ScSbTe (I4/mmm), Br substituting for Te, 1 in 10 | HSE06 (remark: doubtful) | ΔE_sub: -0.6 eV
La2Cu2AlGa5 (Amm2) | r2SCAN | mean nearest-neighbour (NN) distance of aluminum for a coordination number of 4: 2.603 angstrom
tetragonal CoMoNi2Si5 (I-4m2), (100) surface, 3.8 Å thin film | HISS | work function φ: 4.6 eV
rhombohedral C2CrO6Rb (R-3), B_{C} defect, site fraction 1/8 | HSE06 | lattice parameter a: 4.821 angstrom | lattice constant c: 19.27 angstrom | average distance from the dopant site to its 3 nearest neighbors: 1.352 angstrom | per-atom volume change ΔV/V0: 0.375 %
rhombohedral IrKS2 (R3m), (11-20) surface, 12.9 Å thin film | r2SCAN | ionization energy: 3.4 eV
orthorhombic F7RbTl2 (Cmmm), (100) surface, 10.3 Å thin film | r2SCAN | surface energy σ: 0.3 J/m²
CdSnO3 (R3c) | r2SCAN | electron effective mass: 0.19 m₀
monoclinic Ag2CdP2S6 (C2/c), isolated sheet, thickness 1 layer | HSE06+D3 | theoretical lowest direct bandgap: 3.204 eV [lab value: bulk Ag2CdP2S6 (C2/c): band gap 2.49 eV (298 K, diffuse reflectance)]
La5P4S (C2/m), B substituting for P (site 1 of 2), 1 in 12 | SG4 (remark: doubtful: it includes the strain energy of another functional's geometry) | ΔE_sub: 4.4 eV
monoclinic CoNi2Ru3 (Cm) | PBEsol | near-Fermi-level density of states (DOS, window half-width ≈ 0.2 eV): 1.082 states/eV per atom | shear modulus (VRH average): 160.0 GPa | isotropic Young's modulus in the Voigt–Reuss–Hill (VRH) scheme: 406.7 GPa | ν (Hill average): 0.271 | polycrystalline P-wave velocity: 6.746 km/s | polycrystalline shear wave velocity: 3.781 km/s
GaAl2AsSb2 (Cm), neutral Sb-on-Al antisite (next to 1 As and 3 Sb), 36-atom cell | r2SCAN | average displacement of first-nearest-neighbor atoms away from the defect site: 0.262 angstrom | maximum host-atom displacement: 0.434 angstrom
K2AuSb (Cmcm), Ge substituting for Sb, 1 in 8 | evGW@r2SCAN (remark: doubtful) | theoretical width of the largest electronic gap close to EF: 0.925 eV
tetragonal Ir3Rh2 (I4/mmm), (110) surface, 3.8 Å thin film | vdW-DF (remark: doubtful: it includes the strain energy of another functional's geometry) | surface energy σ: 2.6 J/m²
MnBi2Te4 (P-1) | r2SCAN (remark: not the ground state) | lattice parameter a: 4.354 angstrom | b: 7.488 angstrom | lattice constant c: 15.12 angstrom
trigonal Ba3HfO9Sn2 (P-3m1), In_{Sn} defect, site fraction 1/6 | HSE06 (remark: doubtful) | total spin magnetic moment of the cell: 0.976 μ_B
orthorhombic AuLi2Sn2 (Fddd), Pt_{Au} defect, site fraction 1/6 | HSE06 | ΔE_sub: -0.7 eV
tetragonal Ta3W2 (I4/mmm), Re_{W} defect, site fraction 1/10 | r2SCAN | lattice parameter a: 3.235 angstrom | lattice constant c: 16.23 angstrom | average distance from the dopant site to its 8 nearest neighbors: 2.776 angstrom | per-atom volume change ΔV/V0: -0.378 %
MoCu (P4/mmm), W substituting for Mo, 1 in 16 | r2SCAN+rVV10 | near-Fermi-level density of states (DOS, window half-width ≈ 0.4 eV): 0.652 states/eV per atom
Hf2NbC3 (P-3m1), (10-10) surface, 8.4 Å film | vdW-DF3-opt2 (remark: doubtful: it includes the strain energy of another functional's geometry) | surface energy σ: 3.8 J/m²
monoclinic Ca2Cu4Ge4Y (C2/m), Sr_{Ca} defect, site fraction 1/6 | r2SCAN | near-Fermi-level density of states (DOS, window half-width ≈ 0.4 eV): 0.393 states/eV per atom
TiWMn4 (F-43m), Zr substituting for Ti, 1 in 4 | PBEsol | near-Fermi-level density of states (DOS, window half-width ≈ 0.4 eV): 1.435 states/eV per atom
orthorhombic BiFrPb (Imm2), (010) surface, 7.2 Å thin film | HSE06 | surface energy σ: 0.1 J/m²
monoclinic AgCaSr (C2/m), (110) surface, 16.1 Å thin film | HSE06 (remark: doubtful: it includes the strain energy of another functional's geometry) | surface energy σ: 0.6 J/m²
LaLuO3 (P3m1), (11-20) surface, 5.6 Å film | PBEsol | ionization energy: 4.0 eV
trigonal AlGaNP (P3m1) | PBEsol | theoretical Eg: 0.0 eV
tetragonal Fe2MnTi3 (P4/mmm), Cu_{Mn} defect, site fraction 1/4 | HSE06 | near-Fermi-level density of states (DOS, window half-width ≈ 0.4 eV): 0.231 states/eV per atom | spin polarization near the Fermi level: -3.36 % | total spin magnetic moment of the cell: 0.486 μ_B | largest single-site spin moment (m_max): 0.806 μ_B
Li3Si (Immm) | PBEsol | mean atomic volume: 14 Å³/atom
tetragonal AlZn3 (I4/mmm), Ge_{Al} defect, site fraction 1/8 | r2SCAN+D3(BJ) | near-Fermi-level density of states (DOS, window half-width ≈ 0.4 eV): 0.299 states/eV per atom
hexagonal CrN2 (P-6m2), (11-20) surface, 8.0 Å thin film | r2SCAN (remark: doubtful) | mean nearest-neighbor separation: 1.517 angstrom | z_max − z_min of the slab's atomic positions: 6.832 angstrom | smallest interatomic separation: 1.235 angstrom
Nb10Ga3Sn3 (P1), neutral H interstitial, 32-atom cell, from the pure elements | r2SCAN | energy of formation: -0.3 eV
tetragonal AgH4NS4W (I-4), Si_{N} defect, site fraction 1/4 | vdW-DF | theoretical width of the largest electronic gap close to EF: 1.808 eV | theoretical energy separation between the highest filled and lowest empty states: 0.000 eV
trigonal CdPb2Se3 (P-3m1), (10-10) surface, 14.6 Å thin film | HSE06 | surface energy σ: 0.3 J/m²